Simulation summary

* TiSi2-type Al<sub>2</sub>Ru, -2% equibiaxial strain in (001): HSE06 computed energy band gap 0.5 eV; vs measured: unstrained Al2Ru (Fddd): band gap = 0.3 eV (polycrystal, 95% dense, Arrhenius fit of resistivity above 500 K)
* Ti<sub>2</sub>CAs (R3m): mBEEF mean density of states in a window of roughly ±0.2 eV centred on E<sub>F</sub> 0.561 states/eV per atom, avg. Fermi velocity v<sub>F</sub> 4.113 10⁵ m/s
* Ca2Co4B4ON (Cmmm), +1.2% uniaxial strain along [100]: PBEsol volume per atom 10 Å³/atom
* WMnIrRh (I-4m2): r2SCAN (remark: not the ground state) formation energy -0.3 eV/atom
* ZnHgCdMg<sub>2</sub>S<sub>5</sub> (Cm): r2SCAN volumetric mass density 4.218 g/cc, average nearest-neighbor distance ⟨d<sub>NN</sub>⟩ 2.425 Å, lattice parameter a 13.34 Å, unit-cell parameter b 4.024 Å, unit-cell parameter c 9.884 Å, angle between the a and c axes of the conventional cell 119.3 degrees
* NbSnS2Se2 (P-6m2), at 2 GPa: rVV10 mean density of states in a window of roughly ±0.2 eV centred on E<sub>F</sub> 0.601 states/eV per atom
* hexagonal Gd<sub>2</sub>O<sub>2</sub>S: HISS magnetic moment 2.8 μB/atom
* AuPt<sub>3</sub>Ca<sub>2</sub> (R-3m): PBEsol formation energy -0.8 eV/atom
* In<sub>3</sub>PSb<sub>2</sub> (Imm2): LDA bulk modulus K 53 GPa
* NiLaSb (F-43m), at the lattice parameters of LuNiSb: r2SCAN largest local magnetic moment (spin contribution) 0.000 Bohr magnetons
* Nb3Zn2In (P4/mmm), on the lattice of Hf3Zn2In: PBEsol mean density of states in a window of roughly ±0.2 eV centred on E<sub>F</sub> 0.570 states/eV per atom
* Sn<sub>2</sub>NaCsSb<sub>2</sub> (P-3m1): r2SCAN formation energy -0.3 eV/atom
* Si<sub>4</sub>GeSn<sub>3</sub> (P-43m): r2SCAN formation energy 0.1 eV/atom
* V<sub>2</sub>NbTiN<sub>4</sub> (P3m1): BEEF-vdW volume per atom 11 Å³/atom
* AlNiCuMg (F-43m), at the lattice parameters of MgPtNiAl: LAK mean density of states in a window of roughly ±0.2 eV centred on E<sub>F</sub> 0.373 states/eV per atom, avg. Fermi velocity v<sub>F</sub> 8.413 10⁵ m/s, largest local magnetic moment (spin contribution) 0.000 Bohr magnetons
* ZnNaSH (R-3m): r2SCAN (remark: without LO-TO splitting) highest Γ-point phonon frequency 1667 cm^-1
* Hg<sub>4</sub>CdSeTe<sub>4</sub> (R3m), +4.5% biaxial (11-20) strain at constant perpendicular cell length: HSE06 computed energy band gap 0.0 eV
* Ru<sub>2</sub>Mo<sub>3</sub>Cr (R-3m), -1.2% equibiaxial strain in (11-20): PBEsol+DMFT maximum PM-phase persistent d-shell moment 0.199 Bohr magnetons, maximum equal-time d-shell moment 1.920 Bohr magnetons, mass enhancement m*/m 1.199
* FeVNb (Imma), +1.2% equibiaxial strain in (010): MS0 mean density of states in a window of roughly ±0.2 eV centred on E<sub>F</sub> 0.973 states/eV per atom
* HfK<sub>2</sub>H<sub>6</sub> (P-62m), +1.5% equibiaxial strain in (0001): r2SCAN energy relative to the unstrained structure 1.606 meV atom⁻¹, ⟨σ<sub>∥</sub>⟩ (tension positive) 1.330 GPa
* Mg2HgZn3Te6 (P3m1): PBEsol formation energy -0.5 eV/atom
* F (P63/m): GW (G₀W₀@PBEsol) computed energy band gap 11.1 eV
* InAl2P3 (Imm2), +2.4% biaxial strain in the (001) plane: PBEsol largest In–ligand distance in the first coordination shell 2.564 Å, (001) out-of-plane strain -2.623 %
* ZnAuZrMg (F-43m): PBEsol+SOC (remark: without LO-TO splitting) highest Γ-point phonon frequency 250 cm^-1
* AlScO<sub>3</sub> (P2<sub>1</sub>/m), -1.5% equibiaxial strain in (100): HSE06 computed energy band gap 6.7 eV
* CdCN<sub>2</sub> (R-3m), -1.5% [11-20] uniaxial strain: HSE06 computed direct gap E<sub>g</sub>,dir 3.702 eV
* AlCu<sub>2</sub>ScO<sub>4</sub> (P-3m1): r2SCAN computed direct gap E<sub>g</sub>,dir 2.454 eV
* LaSr (P-6m2): PBEsol bulk modulus K 21 GPa
* Pd<sub>5</sub>Rh (P4/mmm): r2SCAN lowest ω<sub>opt</sub>(Γ) (< 0 if imaginary) 68.43 cm^-1
* SnZrO<sub>4</sub> (C2/c): PBEsol volume per atom 11 Å³/atom
* PtW (P-1): r2SCAN e-ph coupling constant 0.388, electron mean free path at room temperature 7.322 nm
* K<sub>2</sub>GeClBr<sub>3</sub> (Immm): HSE06 volumetric mass density 2.963 g/cc, average nearest-neighbor distance ⟨d<sub>NN</sub>⟩ 2.866 Å, lattice parameter a 5.211 Å, unit-cell parameter b 5.450 Å, unit-cell parameter c 16.81 Å, ⟨d⟩ from the K site to its 9 NNs 3.628 Å